Computed values

Formula & Space group & System & Method & Remark & Result & measured \\
\hline
AgNO3 & R-3c & on the lattice of NaNO3 & HSE06@PBE & - & calculated band gap 3.11 eV & - \\
L10 TiGa & P4/mmm & -2.4% biaxial strain in the (001) plane & GGA-PBEsol & without LO-TO splitting & maximum zone-center phonon frequency (no LO-TO splitting) 276 cm⁻¹ & - \\
WMoS3Se & P3m1 & +3% biaxial strain in the (0001) plane & GW (G0W0@PBE) & - & calculated band gap 0.96 eV & - \\
Co1 Fe1 Ni1 Pd1 & Pmmm, No. 47 & - & BLYP & - & N(E) within ~0.2 eV of EF 0.714 states/eV per atom; spin polarisation near the Fermi level -63.18 %; largest local magnetic moment (spin contribution) 2.902 μB & - \\
Ti3VO8 & C2/m & +3.6% shear strain between [010] and [100] & GGA-PBE & - & average nearest-neighbour interatomic distance 1.936 Å; minimum first-shell distance around V 1.905 Å; maximum first-shell V–neighbour separation r_max 1.964 Å & - \\
rhombohedral elemental antimony & R-3m, No. 166 & +1% [11-20] uniaxial strain & r²SCAN & - & calculated band gap 0.00 eV & unstrained Sb (amorphous): band gap 0.1 eV \\
Cu3 Mn2 O6 Pd1 & C2, No. 5 & - & r²SCAN & - & largest local magnetic moment (spin contribution) 3.750 μB & - \\
Hf10CoSb5 & I422 & - & GGA-PBE & - & unit cell dimension a 11.01 Å; cell parameter along the c axis 5.534 Å & - \\
alpha-platinum(IV) oxide & P63mc, No. 186 & -3% [1-100] uniaxial strain & HSE06@PBE & - & calculated direct band gap 3.416 eV & - \\
germanium(IV) sulfide (GeS2) & - & two-dimensional (2D) nanosheet, uniaxial strain of +1.5% in the sheet plane, transverse to the shortest primitive vector & GGA-PBEsol & - & average nearest-neighbour interatomic distance 2.246 Å; thickness between the outermost atoms 2.837 Å; minimum first-shell distance around S 2.243 Å; maximum first-shell S–neighbour separation r_max 2.253 Å; in-plane lateral strain 0.071 % & - \\
Co1 Li6 Mn1 N4 & I222, No. 23 & ε_biax = +1.5% in the (001) plane & WC & doubtful & atomic volume 9.1 Å³ per atom & - \\
ZrSiC2 & P63mc & +1% biaxial strain in the (0001) plane & GGA-PBEsol & - & calculated direct band gap 0.882 eV & - \\
beta-cobalt monoaluminide & - & - & GGA-PBEsol & - & N(E) within ~0.2 eV of EF 0.406 states/eV per atom; Fermi velocity averaged over the Fermi surface 2.956 10⁵ m/s; Voigt–Reuss–Hill shear modulus 118.9 GPa; aggregate Young's modulus Y (VRH) 296.3 GPa; C11 303.9 GPa; C12 139.7 GPa & Young's modulus 294 GPa (B2) \\
ZrTi3O8 & Pm & -1% uniaxial strain along [100] & PET-OMat-S (machine-learned potential) & - & E(ε) − E(0) 0.242 meV atom⁻¹; σ_uniaxial (tensile > 0) -0.373 GPa & - \\
C1 N2 Nb3 Ru1 & I4mm, No. 107 & - & GGA-PBE & - & atomic volume 11.9 Å³ per atom & - \\
lutetium orthoaluminate (LuAlO3) & I4/mcm, No. 140 & - & SevenNet-l3i5 (machine-learned potential) & - & E_form -3.27 eV per atom & - \\
wurtzite CdTe & P63mc & - & TPSS & - & calculated band gap 0.85 eV & CdTe (P63mc): band gap 1.47 eV (film, UV-Vis absorption) \\
Cd1 Na2 O6 Se2 & R-3m, No. 166 & - & GGA-PBEsol & - & me* 0.66 m₀ & - \\
Bi2FeAlO6 & P4/mmm & - & SCAN & - & calculated band gap 0.00 eV & - \\
antiperovskite ZnCNi3 & - & - & LDA & without LO-TO splitting & maximum zone-center phonon frequency (no LO-TO splitting) 661 cm⁻¹ & - \\
Sb2 Se2 Te1 & - & two-dimensional (2D) nanosheet & GGA-PBE & - & hole eff. mass (directional harmonic avg.) 0.747 m₀ & - \\
barium aluminum tantalate (Ba2AlTaO6) & Fm-3m, No. 225 & C2/m symmetry prior to optimization & RPBE & - & bulk modulus 149 GPa & - \\
YAlO3 & R3m & - & SevenNet-0 (machine-learned potential) & without LO-TO splitting & maximum zone-center phonon frequency (no LO-TO splitting) 676 cm⁻¹ & - \\
C15 CaPd2 & - & - & GGA-PBE & - & N(E) within ~0.2 eV of EF 0.573 states/eV per atom; Voigt–Reuss–Hill shear modulus 37.53 GPa; aggregate Young's modulus Y (VRH) 99.31 GPa; C11 130.9 GPa; C12 74.90 GPa; C44 45.68 GPa & - \\
B1 In1 P2 & P-3m1, No. 164 & - & r²SCAN+rVV10 & - & N(E) within ~0.2 eV of EF 0.323 states/eV per atom & - \\
ordered K1.5Na0.5SO4 & P-3m1, No. 164 & under 2.5 GPa & PET-MAD-S 1.6 (machine-learned potential) & - & atomic volume 13.6 Å³ per atom & K1.5Na0.5SO4 (P-3m1) at ambient pressure: volume 14.59 Å³/atom (diffraction) \\
CuInSnO4 & Pmc21 & - & r²SCAN & - & unit cell dimension a 3.210 Å; lattice parameter b 5.347 Å; cell parameter along the c axis 10.25 Å; mass per unit volume 6.813 g cm⁻³; average nearest-neighbour interatomic distance 2.017 Å & - \\
ordered Hf0.25Zr0.75O2 & I-42m, No. 121 & ε_biax = -2.4% in the (001) plane & GGA-PBE & - & unit cell dimension a 4.986 Å; cell parameter along the c axis 10.67 Å; mass per unit volume 7.261 g cm⁻³; average nearest-neighbour interatomic distance 2.045 Å; minimum first-shell distance around Hf 2.035 Å; maximum first-shell Hf–neighbour separation r_max 2.035 Å & - \\
lanthanum lutetium oxide (LaLuO3) & P3m1, No. 156 & ε_biax = -1.6% in the (0001) plane & SevenNet-0 (machine-learned potential) & - & atomic volume 14.5 Å³ per atom & - \\
Fe2AgCo & Cmmm & on the lattice of Fe2RhCo & GGA-PBEsol & - & average nearest-neighbour interatomic distance 2.410 Å; avg. NN distance at the Ag site (14 neighbors) 2.712 Å & - \\
B4 Cr1 Nb5 Ru10 & P4/m, No. 83 & - & GGA-PBE & - & largest local magnetic moment (spin contribution) 1.630 μB & - \\
Pt1 S4 Sn1 & P2/m, No. 10 & biaxially strained by +1% in the (100) plane, cell otherwise fixed & GW (G0W0@PBE) & - & calculated direct band gap 1.695 eV & - \\